DFT results

GGA-PBEsol predicts that ordered Zn$_{0.5}$Cd$_{0.5}$S$_{0.25}$Se$_{0.25}$Te$_{0.5}$ in Amm2 (biaxial ε$_{∥}$ = -0.8%, (001) plane) has a unit-cell parameter a of 4.167 Å, a unit cell dimension b of 8.482 Å, a c-axis lattice parameter of 12.19 Å, a crystallographic density D$_{x}$ of 5.566 g cm⁻³, an avg. NN distance r$_{NN}$ of 2.504 Å and a shortest S–X distance (X in the first shell) of 2.412 Å.

r²SCAN predicts that Al$_{4}$SnRhSc in P4/mmm (biaxial ε$_{∥}$ = +1%, (100) plane) has an average DOS within approximately ±0.2 eV of the Fermi level of 0.304 states/eV per atom, an E$_{strain}$ of 2.646 meV per atom and an avg. in-plane stress (+ = tension) of 2.264 GPa.

DFT-LDA gives ZrP$_{2}$O$_{6}$H$_{2}$ in P$\bar{3}$m1 (biaxial ε$_{∥}$ = -0.8%, (0001) plane) (remark: doubtful) a hole eff. mass (directional harmonic avg.) of 1.833 m0.

PET-MAD-S 1.6 (machine-learned potential) predicts that GaAlPt$_{2}$Ca in P4/nmm has a formation energy of -1.04 eV atom⁻¹.

GGA-PBEsol gives PdRhMo$_{6}$ in Pm$\bar{3}$ a lowest optical-branch frequency at the BZ center (negative for an imaginary mode) of 110.9 cm-1.

optB86b-vdW+U predicts that SrMoPO2 in P4/mmm (at 8 GPa) has an average DOS within approximately ±0.2 eV of the Fermi level of 0.299 states/eV per atom.

HSE predicts that TaLu$_{2}$YO$_{7}$ in Cmcm (fixed LaLu$_{2}$TaO$_{7}$ cell) has a calculated band-gap energy of 5.00 eV.

HSE gives TiMo$_{2}$S$_{2}$Se$_{4}$ in P$\bar{3}$m1 (fixed Hf$_{2}$TiS$_{2}$Se$_{4}$ cell) a calculated band-gap energy of 0.00 eV.

HSE06+D3(BJ) predicts that MoTiNbS$_{6}$ in P3m1 (biaxial ε$_{∥}$ = -1%, (0001) plane) has an average DOS within approximately ±0.2 eV of the Fermi level of 0.246 states/eV per atom, an E$_{strain}$ of 3.070 meV per atom and an avg. in-plane stress (+ = tension) of -2.942 GPa.

BEEF-vdW gives CsNaTlBi in R3m an electron effective mass of 0.33 m0.

HSE predicts that Ca$_{2}$H$_{3}$Br in P$\bar{3}$m1 (uniaxially strained by -0.8% along [0001]) has a unit-cell parameter a of 3.911 Å, a c-axis lattice parameter of 6.825 Å, a crystallographic density D$_{x}$ of 2.996 g cm⁻³, an avg. NN distance r$_{NN}$ of 2.446 Å, a shortest H–X distance (X in the first shell) of 2.270 Å and a first-shell H bond distance (max.) of 2.588 Å. Experiment gives unstrained Ca2H3Br (P-3m1) a = 3.914, c = 6.97 Å (cell quoted from ICSD entry 420928).

r²SCAN predicts that Ac$_{2}$SeH$_{4}$ in R$\bar{3}$m (fixed Ac$_{2}$SH$_{4}$ cell) has a K$_{0}$ of 76 GPa.

r²SCAN gives ordered K$_{0.5}$Na$_{0.5}$AlGe in P4mm (under 6 GPa pressure) a V/N of 20.7 Å3/atom.

GGA-PBEsol predicts that ordered Si$_{2.5}$Sn$_{1.5}$C in Cm (uniaxially strained by +1% along [010]) has an average DOS within approximately ±0.2 eV of the Fermi level of 0.189 states/eV per atom.

GGA-PBEsol predicts that Cr2InTaO6 in R3 has a V/N of 11.1 Å3/atom.

vdW-DF-C09 predicts that YRu3AlP in P-6m2 (remark: doubtful) has an average DOS within approximately ±0.2 eV of the Fermi level of 0.897 states/eV per atom.

r²SCAN predicts that AgIr$_{8}$ in I4/mmm has a V/N of 14.9 Å3/atom.

TM predicts that Fe$_{6}$PtCo in P$\bar{6}$m2 (remark: not the ground state) has a net spin moment of 2.31 μ_B/atom.

r²SCAN predicts that ordered Cs$_{0.5}$Na$_{0.5}$IO$_{3}$ in Pm has a formation energy of -1.04 eV atom⁻¹.

GGA-PBEsol gives VO (vanadium monoxide) in P6$_{3}$mc a V/N of 9.9 Å3/atom. Experiment gives VO (Fm-3m) a volume of 8.74 Å³/atom (diffraction).

r2SCAN+D3(BJ) predicts that C$_{4}$H$_{12}$Br$_{2}$CuN$_{20}$ in P4nc has a C33 of 23.61 GPa, a C44 of 1.89 GPa and a Poisson's ratio (Voigt–Reuss–Hill average) of 0.369.

DFT-LDA gives RuCo2Ni in Cm an average DOS within approximately ±0.2 eV of the Fermi level of 1.555 states/eV per atom, a mean magnitude of the group velocity on the Fermi surface of 2.347 10⁵ m/s, a near-E$_{F}$ spin polarization of -7.93 % and a maximum site-projected spin moment of 1.006 μ_B.

PET-OMAD-S+D3(BJ) (machine-learned potential) gives Zn$_{5}$MgS$_{3}$Te$_{3}$ in P3m1 (uniaxially strained by +0.75% along [11$\bar{2}$0]) a V/N of 23.3 Å3/atom.

GGA-PBEsol gives DyIrAl2 in Cmcm (on the lattice of DyNiAl2) a net spin moment of 1.23 μ_B/atom.